DFT results

CoCu2 [P-62m] was studied in PBEsol+DMFT, where its largest screened d-shell local moment in the paramagnetic phase equals 1.185 Bohr magnetons, its largest unscreened (instantaneous) d-shell local moment equals 1.669 Bohr magnetons and its mass enhancement factor equals 3.130.
In the lab, Ti (P63/mmc) shows a = 2.95 Å (α, 298 K) and a density of 4.51 g/cm³ (α, hexagonal close-packed, 298 K). Within PBEsol, alpha-Ti [P63/mmc] is found to have a lattice parameter a of 2.902 Å, a lattice parameter c of 4.586 Å, a density of 4.753 g cm⁻³, an average nearest-neighbor distance of 2.840 Å and a mean nearest-neighbour (NN) distance of titanium for a coordination number of 12 of 2.871 Å.
Bi2InTe4Cl [C2/m] was studied in PBEsol, where its CBM effective mass equals 0.21 m_0.
Within PBEsol, Ba3SrZn4O8 [Pm] is found to have a polycrystalline shear modulus in the Voigt-Reuss-Hill approximation of 47.46 GPa, a Young's modulus E in the Hill approximation of 123.2 GPa, a highest Γ-point phonon frequency of the simulation cell of 653.8 cm⁻¹, a mixing energy relative to SrZnO2 and BaZnO2 in the Pnma structure of 7.768 meV/atom, a ν (Hill average) of 0.298 and a polycrystalline longitudinal elastic wave velocity vl of 5.139 km/s.
Experimentally, unstrained Ag (Fm-3m) has a band gap of 0 eV (a metal, no gap). fcc Ag (under biaxial strain of +1.5% in the (110) plane, other dimensions fixed) was studied in r2SCAN, where its calculated energy gap equals 0.00 eV.
Within HSE06+D3(BJ), Te2Se [P63mc] (at p = 1.5 GPa) is found to have a calculated energy gap of 0.55 eV.
Within HSE06+BSE, ordered Sr0.5Ca0.5O [P4/mmm] (at p = 2 GPa) is found to have a n(589 nm) with excitonic effects of 2.041.
Experimentally, ScCo2Sn (Fm-3m) at ambient pressure has a volume of 14.81 Å³/atom (diffraction). Within PET-OMat-S (machine-learned potential), ScCo2Sn [Fm-3m] (at p = 10 GPa) is found to have a mean atomic volume of 14.0 Å^3/atom.
Within HSE06, NaGaO2 [R-3m] ((0001) in-plane biaxial strain of +3%) is found to have a calculated energy gap of 4.57 eV.
Cs6B2S5O [Pm] was studied in r2SCAN, where its density equals 2.431 g cm⁻³, its average nearest-neighbor distance equals 2.420 Å, its lattice parameter a equals 12.08 Å, its unit-cell parameter b equals 5.002 Å, its lattice parameter c equals 12.67 Å and its β (conventional cell) equals 117.3 deg.
MgCd3Zr4Zn4 [I4mm] was studied in PBEsol, where its polycrystalline longitudinal elastic wave velocity vl equals 4.333 km/s, its polycrystalline transverse sound velocity equals 2.316 km/s and its elastic-constant Debye temperature TD equals 289.5 K.
Within r2SCAN, η-AuSn4 [Ccce] (uniaxial strain ε = +0.8% along [001]) is found to have a calculated energy gap of 0.00 eV.
Within PET-OMat-S (machine-learned potential), ErAl2 [P6/mmm] is found to have an elastic modulus C44 of 73.29 GPa, a ν (Hill average) of 0.197, a polycrystalline longitudinal elastic wave velocity vl of 5.107 km/s, a polycrystalline transverse sound velocity of 3.136 km/s and an elastic-constant Debye temperature TD of 377.2 K.
YRhPdIn [F-43m] was studied in WC, where its electronic density of states near the Fermi level (within about 0.2 eV) equals 0.680 states/eV per atom and its mean Fermi speed equals 4.803 10⁵ m/s.
Within WC, CsLiZnTe2 [I-4m2] is found to have a mean atomic volume of 30.2 Å^3/atom.
MgHfN2 [R-3m] was studied in SCAN0, where its mean atomic volume equals 10.9 Å^3/atom.
ZrSe2 [R-3m] (+0.75% biaxial strain in the (0001) plane) was studied in rev-vdW-DF2, where its mean atomic volume equals 26.4 Å^3/atom.
K2GaH5 [P4/mmm] (using the K2AlH5 cell parameters) was studied in HISS, where its calculated energy gap equals 2.49 eV.
TiW2N3 [P63mc] was studied in PET-OMAD-S (machine-learned potential), where its formation energy per atom equals -0.64 eV per atom.
Within r2SCAN, zincblende Si0.5Ge0.5 ((111) in-plane biaxial strain of +2.4%) is found to have a lattice parameter a of 5.618 Å, a density of 3.775 g cm⁻³, an average nearest-neighbor distance of 2.405 Å, a minimum distance from Ge to its nearest neighbors of 2.405 Å, a d_max from Ge to its first coordination shell of 2.442 Å and an εzz (z normal to the (111) plane) of -0.789 %.
Au2AsPSe8 [P1] was studied in r²SCAN+rVV10+SOC (remark: doubtful), where its CBM effective mass equals 0.59 m_0.
Within r2SCAN, BaMgAg [P-6m2] is found to have a mean atomic volume of 33.3 Å^3/atom.
Within PBEsol, Ba2AgSi [R3m] is found to have a lowest q = 0 optical phonon frequency ν_opt (minus sign if imaginary) of 61.04 cm⁻¹.
Within r2SCAN, CaGaTaO5 [C2/c] is found to have a calculated energy gap of 4.22 eV.
In2SeBrCl3 [Fmm2] was studied in HSE06, where its calculated energy gap equals 2.40 eV.
MoWSe3Te [P3m1] was studied in r²SCAN+rVV10, where its formation energy per atom equals -0.55 eV per atom.
Within HSE06, InAu2Sb [R-3m] (uniaxial strain ε = +2.4% along [1-100]) (remark: doubtful) is found to have a total energy per atom referenced to zero strain of -0.705 meV/atom.
When unstrained Mg2Si (cubic, Fm-3m) is measured, the band gap is 0.77 eV. cubic Mg2Si (uniaxial strain ε = -3.6% along [001]) was studied in HSE06, where its calculated energy gap equals 0.29 eV.
Within LDA, CaLa2Mg [P4mm] (using the CaLa2Zn cell parameters) is found to have an electronic density of states near the Fermi level (within about 0.2 eV) of 1.178 states/eV per atom and a mean Fermi speed of 2.780 10⁵ m/s.
CaYIr4 [F-43m] (+2% biaxial strain in the (001) plane) was studied in r2SCAN, where its mean atomic volume equals 18.1 Å^3/atom.
KHI2 [C2/c] was studied in r²SCAN+rVV10 (remark: without LO-TO splitting), where its highest phonon wavenumber at q = 0 (without LO–TO splitting) equals 886 cm⁻¹.
Within PBEsol, Ti4TaCu3 [P4/mmm] is found to have a formation energy per atom of -0.03 eV per atom.